Q: What does PBEsol give for tetragonal germanium oxide ((001) biaxial strain, ε = -0.5%) (remark: without LO-TO splitting)?
A: The highest zone-center phonon frequency is 826 cm-1.
Experiment gives unstrained GeO2 (rutile-type, P42/mnm) a highest zone-centre phonon of 873 cm⁻¹ (300 K, micro-Raman spectroscopy).

Q: What does PBE give for Co1 Mn2 Ni1 (space group #47) ((100) biaxial strain, ε = +1.5%)?
A: The density of states within about 0.4 eV of the Fermi level is 1.246 states/eV per atom, the spin polarisation near the Fermi level is -23.24 %, the largest spin moment on one atom is 2.686 μB, the energy relative to the unstrained cell is 1.186 meV/atom and the mean in-plane stress, positive in tension is 2.807 GPa.

Task: estimate the PBEsol+D3 result for ordered CaMg0.5Zn0.5NI (space group #35).
Answer: mean electron effective mass 0.27 m_e

Q: What does r2SCAN give for TlSe-type thallium indium sulfide?
A: The density is 6.087 g/cm³, the mean distance to the nearest neighbour is 2.711 Å, the lattice constant a is 7.902 Å, the lattice constant c is 6.699 Å and the mean distance from the S site to its 2 nearest neighbours is 2.499 Å.